First-principles data

GGA-PBE predicts that a thin film exposing the (0001) face of FeRu3 (slab thickness of about 8 Å) (remark: doubtful) has an E_vac − EF of 5.0 eV.

r²SCAN gives Se_S (site 4 of 4) in 6R-TaS2 (1 out of 16) a D(E) averaged from about 0.4 eV below to about 0.4 eV above EF of 0.462 states/eV per atom.

MEAM (force field) predicts that MnFe2Co2 (C2/m) (remark: doubtful: it relaxed to a cell whose proportions differ from the given one's by over 8%) has an incompressibility of 190 GPa.

rigid-ion Morse (force field) gives SnGeSi6O16 (C2) a volume of 15 A^3/atom.

GGA-PBE predicts that the (010) surface of Sc4AlInN6 (Pmmn) (14.2 Å film) has an ionisation energy of 3.3 eV.

GGA-PBEsol predicts that V_Si⁰ in zinc-blende SiSn (32-atom supercell) (remark: doubtful: the moment doesn't fit the electron count, so bands are partly filled on this k-mesh) has a total spin magnetic moment of the cell of 0.662 μB and a max. atomic spin moment ms of 0.030 μB.

GFN1-xTB (tight binding) gives Sn2Si7Ge (Cm) an alloy formation enthalpy from the C2/m parent compounds SnGe4 and SnSi4 of -37.02 meV per atom.

PBE0@PBE gives Hf2ZrS6 (C2/m) a calculated direct band gap of 2.581 eV.

HSEsol predicts that Sc2ZnO4 (R3m) has a calculated width of the largest electronic gap close to EF of 4.459 eV and a calculated E_LUMO − E_HOMO of 4.459 eV.

GGA-PBEsol gives a neutral Se vacancy in a sheet of MoSe2 (36-atom cell, Se-rich) a defect formation enthalpy ΔHf of 2.8 eV.

GGA-PBE gives the TaNbC2(11-20) surface (R-3m) (slab thickness = 9.5 Å) a specific surface energy of 3.1 J/m^2.

GGA-PBE predicts that the (100) surface of Ru2Ir (Immm) (8.1 Å film) has a D(E) averaged from about 0.2 eV below to about 0.2 eV above EF of 1.427 states/eV per atom.

GGA-PBE gives the Mo2AsP(010) surface (Pmc2_1) (slab thickness = 12.8 Å) a specific surface energy of 2.1 J/m^2.

GGA-PBEsol predicts that Hg4ZnTe5 (R3m) has a volume of 33 A^3/atom.

GGA-PBE gives Pt (Cmcm) a D(E) averaged from about 0.4 eV below to about 0.4 eV above EF of 1.560 states/eV per atom.

GGA-PBE predicts that the CoCu(11-20) surface (P-6m2) (slab thickness = 7.5 Å) has an E_vac − EF of 4.4 eV.

r2SCAN+rVV10 gives Cl_S (site 2 of 3) in Hf4S7Se (P3m1) (1 out of 21) (remark: doubtful: it includes the strain energy of another functional's geometry) a ΔE_sub of 0.0 eV.

LDA predicts that a two-dimensional crystal of WSTe (R3m) (2-layer slab) has an energy of cleavage of 0.5 J/m^2.

PET-OMat-S (machine-learned potential) gives V_Mn⁰ in MnBi2Te4 (R-3m) (in-plane strain: +3% biaxial, plane: (0001), cell size: 28 atoms, μi = μi(pure element)) (remark: doubtful: it includes the strain energy of another functional's geometry) a defect formation enthalpy ΔHf of 0.1 eV.

AM05 predicts that the GaAl2As2P(010) surface (Cm) (slab thickness = 8.0 Å) has an ionisation energy of 5.3 eV.

GGA-PBE gives a neutral Al vacancy in YAl2 (Fd-3m) (24-atom cell, Y-rich) (remark: doubtful: it includes the strain energy of another functional's geometry) a defect formation enthalpy ΔHf of 1.3 eV.

revPBE predicts that a thin film exposing the (001) face of CdO (approximately 12 Å thick, with Cu on the outermost Cd sites) has an E_vac − EF of 5.6 eV.

LDA predicts that Zn_Co in Co2NiSi6 (P-3m1) (1 out of 8) (remark: doubtful) has a ΔE_sub of 3.1 eV.

PBE0 predicts that zinc-blende AlSb has a calculated electronic band gap of 2.4 eV. Measurements on it find a band gap of 1.6 eV.

r²SCAN gives W3GeSi5 (Fmm2) a D(E) averaged from about 0.4 eV below to about 0.4 eV above EF of 0.114 states/eV per atom.

GGA-PBE predicts that the NbSiC2(11-20) surface (P3m1) (slab thickness = 6.4 Å) has a D(E) averaged from about 0.2 eV below to about 0.2 eV above EF of 0.323 states/eV per atom.

LDA predicts that C_i⁰ in Fe2VN3 (P3m1) (24-atom cell, chemical potentials of the pure elements) (remark: doubtful: it includes the strain energy of another functional's geometry) has a defect formation enthalpy ΔHf of 2.8 eV.

r²SCAN gives the Ag2In(11-20) surface (R-3m) (slab thickness = 4.7 Å) an E_vac − EF of 4.4 eV.

revTPSS predicts that Mg3Zn3Te2Se4 (Cm) (remark: doubtful: it includes the strain energy of another functional's geometry) has a formation energy per atom of -0.8 eV atom⁻¹.

GGA-PBE gives a two-dimensional crystal of BiSb3Se2Te3S (remark: doubtful: it includes the strain energy of another functional's geometry) a ΔE_mix vs. isostructural 2D BiSb3Se2Te4 and 2D BiSb3Se2S4 of 8.367 meV per atom.

GGA-PBE predicts that ZnAl6 (R-3m) has an a of 2.876 Å and a c of 47.82 Å.

MACE-MPA-0+D3(BJ) (machine-learned potential) gives the m-Li2ZrO3(010) surface (slab thickness = 9.1 Å) a specific surface energy of 2.5 J/m^2.